Compound & Symmetry & System & Functional & Remark & Result & measured \\
\hline
aluminium oxide (Al$_2$O$_3$) & R3m, No. 160 & [11$\bar{2}$0] axis strained uniaxially by -1.5% & DFT (PBE) & - & E(ε) − E(0) 1.712 meV per atom; uniaxial stress (+ tensile, − compressive) -3.797 GPa & - \\
glaserite-type K$_3$NaSe$_2$O$_8$ & - & [1$\bar{1}$00] axis strained uniaxially by +1.5% & DFT (PBEsol) & - & frequency of the lowest Γ-point optical mode (negative values denote imaginary frequencies) 14.07 1/cm; direction-averaged optical dielectric constant 2.548; n$_{avg}$ (long-wavelength limit, mean over directions) 1.596 & - \\
Ag$_2$Cu$_3$Se$_4$ & P$\bar{4}$3m, No. 215 & - & SevenNet-l3i5 (machine-learned potential) & - & frequency of the lowest Γ-point optical mode (negative values denote imaginary frequencies) -41.27 1/cm & - \\
HgZnS2 & P-6m2 & - & MACE-MPA-0 (machine-learned potential) & without LO-TO splitting & ω$_{max}$(Γ) 258 1/cm & - \\
fcc nickel & - & - & LAK & - & magnetic moment 0.79 μB per atom & saturation moment per atom = 0.6 μB (fcc) \\
LiPdGa$_2$ & Fm$\bar{3}$m, No. 225 & - & SCAN & - & N(E) within ~0.4 eV of E$_F$ 0.219 states/eV per atom & - \\
IrPd$_3$Si$_4$ & Pm, No. 6 & - & MACE-MPA-0 (machine-learned potential) & - & E$_{form}$ -0.59 eV atom⁻¹ & - \\
Hf2Pt2Se3S5 & - & sheet, +1.5% biaxial strain in its plane & DFT (PBEsol) & - & ⟨d$_{NN}$⟩ 2.480 Å; height difference Δz between the highest and lowest atoms 3.101 Å; smallest first-neighbour distance of selenium 2.474 Å; maximum distance from Se to its first-shell neighbors 2.675 Å & - \\
Pd2CuPb & P-6m2 & at 4 GPa & WC & - & N(E) within ~0.2 eV of E$_F$ 0.565 states/eV per atom & - \\
La$_2$ScInO$_6$ & P2$_1$/c, No. 14 & -1.2% (001) biaxial strain & vdW-DF-C09 & - & electron effective mass 0.88 mₑ & - \\
Hg2SSe & P-4m2 & - & PET-OMAD-S (machine-learned potential) & - & E$_{form}$ -0.19 eV atom⁻¹ & - \\
TiV$_2$NbSi$_4$ & Pmm2, No. 25 & - & r2SCAN meta-GGA & - & E$_{form}$ -0.36 eV atom⁻¹ & - \\
Ba$_3$SnO$_4$ & - & ultrathin sheet, uniaxial strain ε$_{xx}$ = +1%, x ∥ shortest lattice vector & PW91 & doubtful & electron affinity 2.51 eV & - \\
Hf$_2$MnCo & I4mm, No. 107 & - & SevenNet-l3i5 (machine-learned potential) & - & atomic volume 15.7 A^3/atom & - \\
CsCdN$_3$O$_6$ & R3, No. 146 & - & DFT (PBEsol) & - & atomic volume 14.6 A^3/atom & volume = 14.77 Å³/atom (diffraction) \\
silicon carbide (SiC) & I$\bar{4}$m2, No. 119 & -2% (001) biaxial strain & PBE+D3(BJ)-ATM & doubtful & E(ε) − E(0) 7.589 meV per atom & - \\
In$_2$GaAlSe$_6$ & - & ultrathin sheet, +6% in-plane biaxial strain & DFT (PBE) & - & directionally averaged hole effective mass (harmonic mean) 0.619 mₑ & - \\
RuPtNi$_2$Si$_4$ & Pm, No. 6 & +3% [100] uniaxial strain, lateral dimensions fixed & DFT (PBE) & - & N(E) within ~0.2 eV of E$_F$ 0.332 states/eV per atom; E(ε) − E(0) 10.39 meV per atom; uniaxial stress (+ tensile, − compressive) 8.313 GPa & - \\
GePb$_3$ & P2/m, No. 10 & - & DFT-LDA & - & frequency of the lowest Γ-point optical mode (negative values denote imaginary frequencies) 21.91 1/cm & - \\
AgAu$_2$ & Cmcm, No. 63 & in the PdAu$_2$ lattice & DFT-LDA & - & calculated energy gap 0.00 eV & - \\
La3InC & Pm-3m & - & revPBE & - & atomic volume 29.4 A^3/atom & - \\
ZrZn3 & I4/mmm & - & PET-MAD-S 1.6 (machine-learned potential) & - & atomic volume 16.4 A^3/atom & - \\
MgLi$_2$ & Fd$\bar{3}$m, No. 227 & - & vdW-DF & - & frequency of the lowest Γ-point optical mode (negative values denote imaginary frequencies) 126.7 1/cm & - \\
TiNbCl$_6$ & Fm$\bar{3}$m, No. 225 & at 1 GPa & DFT (PBEsol) & - & N(E) within ~0.2 eV of E$_F$ 0.584 states/eV per atom & - \\
cadmium metaarsenate (CdAs$_2$O$_6$) & P$\bar{3}$1m, No. 162 & -1.5% (0001) biaxial strain & PET-MAD-S 1.6+D3(BJ) (machine-learned potential) & - & atomic volume 10.8 A^3/atom & unstrained CdAs2O6 (P-31m): volume = 10.91 Å³/atom (293 K, diffraction) \\
Sn$_2$GeSi & Pmm2, No. 25 & +1% (001) biaxial strain & DFT-LDA & - & lattice parameter a 4.234 Å; lattice parameter b 4.287 Å; c lattice constant 5.973 Å; crystallographic density D$_x$ 5.179 g/cm³; ⟨d$_{NN}$⟩ 2.538 Å; smallest first-neighbour distance of tin 2.585 Å & - \\
Hg$_4$Te$_3$Se & P$\bar{4}$3m, No. 215 & - & PET-OMat-S+D3(BJ) (machine-learned potential) & - & atomic volume 33.8 A^3/atom & - \\
bismuth tantalate (BiTaO$_4$) & Cmmm, No. 65 & - & PBE0@PBE & - & calculated energy gap 3.74 eV & BiTaO4 (phase not stated): band gap = 2.7 eV \\
SiGe & P21/m & +2.4% biaxial strain in the (001) plane & GFN1-xTB (tight binding) & - & frequency of the lowest Γ-point optical mode (negative values denote imaginary frequencies) 71.19 1/cm & - \\
CoCuAl & I4mm, No. 107 & - & PET-OMat-S (machine-learned potential) & - & frequency of the lowest Γ-point optical mode (negative values denote imaginary frequencies) 196.9 1/cm & - \\
C15 ZrV$_2$ & - & +1% (110) biaxial strain & DFT (PBEsol) & - & N(E) within ~0.2 eV of E$_F$ 1.871 states/eV per atom; E(ε) − E(0) 0.754 meV per atom; average in-plane stress (σ$_{xx}$ + σ$_{yy}$)/2 (tensile > 0) 0.632 GPa & - \\
GeZrN$_2$ & P$\bar{6}$m2, No. 187 & - & DFT (PBEsol) & - & crystallographic density D$_x$ 6.412 g/cm³; ⟨d$_{NN}$⟩ 2.279 Å; lattice parameter a 3.147 Å; c lattice constant 5.793 Å; avg. NN distance at the Ge site (6 neighbors) 2.421 Å & - \\